DFT results

compound; symmetry; system; method; remark; result; experiment
RuFe₂ZnC; P4/mmm, no. 123; under uniaxial strain of +1.2% in the [001] direction; DFT (PBEsol); -; "energy relative to the unstrained structure 2.303 meV per atom; uniaxial stress (tension positive) 5.522 GPa"; -
Nb2Os3Sn2; R3m; -1% uniaxial strain along [0001]; DFT (PBEsol); -; volume per atom 17.5 Å³ per atom; -
C₁₀H₁₀Cl₂CdN₆O₂; P1̄, no. 2; -; HSE06+D3; -; computed Eg (direct) 3.961 eV; -
CoAgNi₆; P2/m, no. 10; -; DFT (PBEsol); -; "electronic DOS in a window of about ±0.2 eV centered on the Fermi energy 1.441 states/eV per atom; spin polarisation in the vicinity of the Fermi level -76.75 %; largest atomic spin magnetic moment 1.716 μB"; -
CaCo₂Sn₂; I4/mmm, no. 139; -; DFT (PBEsol); without LO-TO splitting; ω_max(Γ) 259 1/cm; -
CaBePH; P3m1, no. 156; -; DFT (PBEsol); -; conduction-band effective mass 0.67 m_0; -
Fe₈GaP₄; I4/m, no. 87; -; HSE06 hybrid DFT; -; net spin moment 1.52 μ_B/atom; -
InBi2; P6/mmm; -; optB88-vdW; -; volume per atom 33.4 Å³ per atom; -
CdPb3Zn4Se8; P3m1; -; r²SCAN+rVV10; -; formation energy from the elements -0.61 eV/atom; -
Na₃SbCo₂O₆; C2/m, no. 12; UUD spin structure; r2SCAN meta-GGA; -; net spin moment 0.17 μ_B/atom; -
ZrHf4Co; P4/mmm; +2.4% uniaxial strain along [001]; HSE06 hybrid DFT; -; computed E_gap 0.00 eV; -
ordered Sn₀.₂₅Ge₀.₇₅; R3m, no. 160; under 1.5 GPa pressure; optB88-vdW; -; electronic DOS in a window of about ±0.2 eV centered on the Fermi energy 0.049 states/eV per atom; -
Ta₅NbMo₆; Immm, no. 71; -1.5% (100) biaxial strain; DFT-LDA; -; electronic DOS in a window of about ±0.4 eV centered on the Fermi energy 0.702 states/eV per atom; -
Y₄ScP₅; I4/m, no. 87; -; DFT (PBEsol); -; formation energy from the elements -1.63 eV/atom; -
ordered NaAlAs₀.₇₅P₀.₂₅; P1, no. 1; -; EV93; -; directional harmonic mean hole mass ⟨1/mh*⟩⁻¹ 0.660 m_0; -
YTaO4; P-4m2; at 10 GPa; HSE06@PBE; -; computed E_gap 4.31 eV; YTaO4 (phase not stated): optical gap 5.1 eV (undoped, absorption and luminescence spectra)
Ni₉ZnSn₂; P4/mmm, no. 123; keeping the Ni₉ZnGa₂ lattice; r2SCAN meta-GGA; -; net spin moment 0.15 μ_B/atom; -
chalcopyrite copper aluminum disulfide; I4̄2d, no. 122; +0.5% (001) biaxial strain; HSE06 hybrid DFT; -; "lattice constant a 5.358 Å; c-axis lattice parameter 10.39 Å; D_calc 3.443 g/cm3; average nearest-neighbor distance ⟨dNN⟩ 2.279 Å; shortest Cu–X distance (X in the first shell) 2.335 Å; longest Cu bond length in the first coordination shell 2.335 Å"; "unstrained CuAlS2 (I-42d): a = 5.323 Å; unstrained CuAlS2 (chalcopyrite, I-42d): density 3.47 g/cm³"
BaScAgTe₃; Cmcm, no. 63; -; DFT (PBEsol); doubtful: the gap is so narrow that the bands may be inverted; conduction-band effective mass 0.64 m_0; -
C₈H₈ClNO₆; P1̄, no. 2; -; HSE06+D3; -; computed Eg (direct) 4.057 eV; -
Ag₂GeS₃; Cmc2₁, no. 36; -3.6% strain along [010], no Poisson relaxation; PET-MAD-S 1.6 (machine-learned potential); -; "energy relative to the unstrained structure 7.800 meV per atom; uniaxial stress (tension positive) -3.092 GPa"; -
FeCoPtNi; Pmmm, no. 47; +0.5% (001) biaxial strain; EAM (force field); -; volume per atom 11.8 Å³ per atom; -
Mn2Ga5; P4/mbm; -; DFT (PBEsol); -; "lattice constant a 8.651 Å; c-axis lattice parameter 2.648 Å; D_calc 7.684 g/cm3; average nearest-neighbor distance ⟨dNN⟩ 2.580 Å; shortest Ga–X distance (X in the first shell) 2.550 Å; longest Ga bond length in the first coordination shell 2.813 Å"; a = 8.8, c = 2.69 Å (κ, Hg5Mn2 type)
C₄H₆N₂O₄; P1̄, no. 2; -; TASK; doubtful; directional harmonic mean hole mass ⟨1/mh*⟩⁻¹ 3.501 m_0; -
FeRhAl₂; P4/mmm, no. 123; -; DFT-LDA; -; net spin moment 0.10 μ_B/atom; -
SrTiIrAl; F4̄3m, no. 216; -; DFT (PBEsol); -; formation energy from the elements -0.08 eV/atom; -
indium nitride; P4₂/mnm, no. 136; -; TM; -; computed E_gap 0.00 eV; InN (P63mc): band gap 0.7 eV (approximate)
ordered NiGe₀.₅Si₀.₅; P4/nmm, no. 129; +1.5% (001) biaxial strain; DFT-LDA; doubtful; electronic DOS in a window of about ±0.2 eV centered on the Fermi energy 0.311 states/eV per atom; -
Ba₃W₂O₉; R3̄m, no. 166; -; SOGGA11-X; -; computed Eg (direct) 6.295 eV; -
MgGeSe₃; Pnma, no. 62; -; r2SCAN meta-GGA; -; volume per atom 21.8 Å³ per atom; -
LaEuAg₂Cu₂Ge₄; C222, no. 21; keeping the SrEuAg₂Cu₂Ge₄ lattice; HSE06 hybrid DFT; -; "electronic DOS in a window of about ±0.2 eV centered on the Fermi energy 0.236 states/eV per atom; spin polarisation in the vicinity of the Fermi level 5.07 %; largest atomic spin magnetic moment 6.941 μB"; -
Hf5Mn4Cu; P4/mmm; -; DFT (PBEsol); -; "electronic DOS in a window of about ±0.2 eV centered on the Fermi energy 1.067 states/eV per atom; spin polarisation in the vicinity of the Fermi level -34.29 %; largest atomic spin magnetic moment 0.868 μB; MAE per atom (> 0 for easy axis) -0.032 meV per atom; MCA energy density (+ easy axis, − easy plane) -0.331 MJ/m³; orbital magnetic moment of the most magnetic element 0.002 μB"; -